Simulation summary

formula & symmetry & case & observed & theory & result \\
\hline
alpha-BeO & - & under 4 GPa pressure & BeO (P63mc) at ambient pressure: band gap = 10.4 eV & DD-r²SCANH & calculated direct gap E$_g$,dir 11.72 eV \\
GaIn$_2$PAs$_2$ & Imm2 & - & - & evGW0@r²SCAN & calculated direct gap E$_g$,dir 0.886 eV \\
pyrite-type GeN$_2$ & - & under 20 GPa pressure & - & DD-r²SCANH & calculated direct gap E$_g$,dir 5.580 eV \\
strontium phosphide (SrP$_3$) & C2/m & - & - & PBEsol & calculated direct gap E$_g$,dir 0.719 eV \\
platinum selenide (PtSe) & P4$_2$/mmc & - & - & HSE06 & calculated direct gap E$_g$,dir 1.218 eV \\
magnesium aluminum oxide (MgAl$_2$O$_4$) & Cmcm & [001] axis strained uniaxially by -0.5% & - & r²SCANh & calculated direct gap E$_g$,dir 7.139 eV \\
ordered Cs$_{0.5}$Rb$_{0.5}$PF$_4$ & C2 & - & - & PBE0 & calculated direct gap E$_g$,dir 6.863 eV \\
magnesium zinc nitride (Mg$_2$ZnN$_2$) & I4/mmm & (100) in-plane biaxial strain of -1.2% & - & TASK & calculated direct gap E$_g$,dir 0.958 eV \\
B2NP & P3m1 & +3% biaxial strain in the (10-10) plane, other dimensions held & - & HSE06 & calculated direct gap E$_g$,dir 1.458 eV; strain energy E$_s$ 29.07 meV atom⁻¹; mean in-plane stress σ$_∥$ (positive = tensile) 16.99 GPa \\
zinc titanium oxide (Zn$_2$TiO$_4$) & Fd$\bar{3}$m & - & optical gap = 3.44 eV (cubic inverse spinel, direct Tauc plot, phase assigned within multiphase powder, diffuse reflectance Tauc plot) & HSE06 & calculated direct gap E$_g$,dir 5.332 eV \\
Mg2ZnCdTe4 & Pm & - & - & B1WC & calculated direct gap E$_g$,dir 2.369 eV \\
ilmenite-type MgGeO$_3$ & R$\bar{3}$ & [0001] axis strained by +1%, remaining dimensions unchanged & unstrained MgGeO3 (Pbca): optical gap = 5.68 eV (polycrystal, 295 K, diffuse reflectance) & HSE06 & calculated direct gap E$_g$,dir 5.982 eV \\